crystal & symmetry & case & lab value & theory & result \\
\hline
Hf4Zr4Mo3WIr4 & P-43m & - & - & GGA-PBEsol & calculated band gap E_g 0.00 eV \\
hexagonal OZr & P-62m, hexagonal & at a pressure of 10 GPa & OZr (Fm-3m) at ambient pressure: volume 12.33 Å³/atom (diffraction) & GGA-PBEsol & mean atomic volume 12.1 Å^3/atom \\
tetragonal Cr2Pt3 & I4/mmm, tetragonal & - & - & WC & electronic density of states near the Fermi level (within about 0.2 eV) 0.981 states/eV per atom; electron spin polarization in an energy window around E_F 13.65 % \\
kesterite Ag2S4SiZn & - & (001)-plane biaxial strain: -3% & - & HSE06 hybrid DFT & relative change in the (001) interplanar spacing 4.136 % \\